PBE+D3(BJ) predicts that CsNa3 [P4/mmm] has a cell volume per atom of 50 A^3/atom.

DFT-PBEsol gives AlGaNAs(11-20) surface [R3m] (7.0 Å thin film) a calculated direct gap Eg,dir of 0.823 eV.

DFT-PBE predicts that neutral interstitial P in GaInP2 [P3m1] (36-atom simulation cell) has a largest displacement of a host atom of 1.197 Å.

DFT-PBE predicts that a sheet of HfSeTe [P3m1] (3 layers) (remark: doubtful) has a work function of 4.3 eV.

DFT-PBE gives an As-on-S substitution (site 3 of 4) in Zn3CdS4 [P3m1] (1 of 16 replaced) (remark: doubtful: the moment doesn't fit the electron count, so bands are partly filled on this k-mesh) a calculated maximum bandgap in the neighbourhood of the Fermi energy of 0.599 eV and a calculated gap between the highest occupied and lowest unoccupied levels of 0.000 eV. When Cd0.25Zn0.75S (alloy, P63mc) is measured, the band gap is 3.2 eV (film, optical absorption).

WC gives Zr3GeO8 [P2/m] a harmonic mean of the directional hole effective masses of 1.924 m0.

MEAM (force field) predicts that FePd [R-3m] has a shear modulus (VRH average) of 47.57 GPa, a Hill-averaged Young's modulus of 130.5 GPa, an elastic stiffness c11 of 292.8 GPa, an elastic stiffness c12 of 161.7 GPa, an elastic stiffness c13 of 114.6 GPa and an elastic stiffness c33 of 203.1 GPa.

r2SCAN+rVV10 predicts that Ca3S2Se(11-20) surface [P-6m2] (10.0 Å thin film) has an E_vac − E_CBM of 2.2 eV.

DFT-PBEsol gives InAs(001) surface [Pa-3] (11.1 Å thin film) a calculated bandgap of 0.3 eV. When bulk InAs (zincblende, F-43m) is measured, the band gap is 0.35 eV (300 K).

PBE+D3(BJ) predicts that a sheet of PbMnCl2I2 [P2/m] (1 layer) has a calculated bandgap of 1.9 eV.

DFT-PBE gives Sn2ZnNi(10-10) surface [P-3m1] (11.0 Å thin film) a nearest-neighbor distance averaged over all atoms of 2.569 Å, a vertical distance between the film's topmost and bottommost nuclei of 9.457 Å and a min. internuclear distance of 2.528 Å.

DFT-PBEsol gives a neutral vacant Pt site in PtZrSi2 [Pmc21] (32 atoms per supercell, pure elements as reference) a defect formation energy of 2.5 eV.